DFT results

We ran r2SCAN+rVV10 on ordered W₀.₅Mo₀.₅O₃ in Pmn2₁, no. 31 (-1% biaxial strain in the (010) plane) and found that its computed direct gap E_g,dir is 2.433 eV. We ran r2SCAN+D3(BJ) on ordered GaAs₀.₇₅P₀.₂₅ in Cm, no. 8 and found that its computed band gap E_g is 1.24 eV. Experimentally, GaAs0.75P0.25 (alloy, F-43m) has a band gap of 1.72 eV (film, photoluminescence). We ran DFT-HSE06 on LaScSi₂O₇ in C2, no. 5 and found that its computed direct gap E_g,dir is 6.763 eV. When A-lanthanum(III) oxide is calculated with MACE-MPA-0 (machine-learned potential), the mean atomic volume is 16.5 Å3/atom. Measurements on La2O3 (Ia-3) find a volume of 18.62 Å³/atom (diffraction). We ran MACE-MPA-0 (machine-learned potential) on TiVO₄ in Pmn2₁, no. 31 and found that its mean atomic volume is 10.6 Å3/atom. When a sheet of Sb2Se2Te (+1.5% biaxial strain in its plane) is calculated with SevenNet-0 (machine-learned potential) (remark: without LO-TO splitting), the highest phonon wavenumber at q = 0 (without LO–TO splitting) is 167 cm^-1. We ran r2SCAN0 on Bi2SeTe2 in R3m and found that its computed band gap E_g is 1.49 eV. In the lab, Bi2SeTe2 (R-3m) shows a band gap of 0.3 eV. When Cu₃TaTe₃Se in R3m, no. 160 (-1.2% biaxial strain in the (10-10) plane) is calculated with PET-OMat-S+D3(BJ) (machine-learned potential), the mean atomic volume is 23.4 Å3/atom. We ran DFT-PBE on MgCd₂ZnSe₄ in I4̄, no. 82 and found that its bulk elastic modulus is 48 GPa. When ScNbO₄ (scandium orthoniobate) in I4̄m2, no. 119 is calculated with SevenNet-l3i5 (machine-learned potential) (remark: without LO-TO splitting), the highest phonon wavenumber at q = 0 (without LO–TO splitting) is 634 cm^-1. When In₂Ga₂As₃Sb in R3m, no. 160 (+0.75% uniaxial strain along [0001]) is calculated with WC, the strain energy is 0.453 meV/atom and the tension-positive uniaxial stress is 0.713 GPa. When ordered Hf₀.₂₅Zr₀.₇₅Se₂ in P3̄m1, no. 164 (+0.5% biaxial strain in the (0001) plane) is calculated with HSEsol, the computed band gap E_g is 0.62 eV. We ran PET-OMat-S (machine-learned potential) on RuIrGeSi in P2₁, no. 4 and found that its lowest zone-centre optic mode frequency (negative when imaginary) is 92.42 cm^-1. When Pb₃HfZr₂O₉ in P4/mmm, no. 123 is calculated with DFT-PBE, the crystallographic density D_x is 8.564 g/cm^3, the average nearest-neighbor distance is 2.256 Å, the lattice parameter along the a axis is 4.175 Å, the lattice constant c is 12.53 Å and the Zr-site bond length averaged over the 6 nearest neighbours is 2.091 Å. When rhombohedral PbZrO3 in R3m is calculated with DFT-PBEsol, the ΔE_f is -2.60 eV per atom. We ran PET-OMat-S (machine-learned potential) on TaTiCo₆ in P6̄m2, no. 187 (remark: without LO-TO splitting) and found that its highest phonon wavenumber at q = 0 (without LO–TO splitting) is 270 cm^-1. We ran SevenNet-0 (machine-learned potential) on Ti5NbN6 in P-3m1 (remark: without LO-TO splitting) and found that its highest phonon wavenumber at q = 0 (without LO–TO splitting) is 594 cm^-1. When CsCl-type NbRu is calculated with DFT-PBE, the ΔE_f is -0.17 eV per atom. We ran DFT-PBEsol on Li₂InSn in Fm3̄m, no. 225 and found that its crystallographic density D_x is 5.394 g/cm^3, its average nearest-neighbor distance is 2.914 Å, its lattice parameter along the a axis is 6.729 Å and its Sn-site bond length averaged over the 8 nearest neighbours is 2.914 Å. We ran HSE06@PBE on ordered Ga₀.₈Al₀.₂As in I4̄, no. 82 and found that its computed band gap E_g is 1.54 eV. As measured, Ga0.8Al0.2As (alloy, F-43m) has a band gap of 1.76 eV (film, low temperature, -400 mV bias, photocurrent onset). We ran PW91 on GeHf₅N₈ in Pm, no. 6 (remark: doubtful) and found that its m_h* (harmonic average over directions) is 1.631 m₀. We ran MACE-MPA-0 (machine-learned potential) on HfSc3N4 in Pm-3m (+1.5% uniaxial strain along [001]) and found that its strain energy is 3.010 meV/atom and its tension-positive uniaxial stress is 5.500 GPa. We ran DFT-PBE on Ba₂ZrTiO₆ in Pmm2, no. 25 (at 3 GPa) and found that its computed direct gap E_g,dir is 2.710 eV. When ordered GaSb₀.₅As₁.₅ in Imm2, no. 44 is calculated with PET-MAD-S 1.6 (machine-learned potential) (remark: without LO-TO splitting), the highest phonon wavenumber at q = 0 (without LO–TO splitting) is 258 cm^-1.